Computed values

According to crystal optics for second-harmonic generation (r2SCAN's bands, shifted to HSE06's gap), monoclinic CaAlSiN3 (Cm) (wavelength: 1064) has a birefringence at 1064 nm of 0.036 and a shortest phase-matched harmonic of 575 nm. At the crystal optics for second-harmonic generation (r2SCAN's bands, shifted to HSE06's gap) level, monoclinic RbMoO3F (Cm) (wavelength: 1064) shows a birefringence at 1064 nm of 0.309 and a shortest phase-matched harmonic of 369 nm. According to an independent-particle absorption spectrum (r2SCAN, shifted to G0W0's gap), SnS (Pnma) has a birefringence at 1064 nm of 0.484, a refractive index at 1064 nm of 4.11 and a computed height of the onset of absorption above the band gap of 0.24 eV. Experimentally, SnS (Pnma) has a refractive index of 3.6 (single crystal, doped, infrared reflectivity).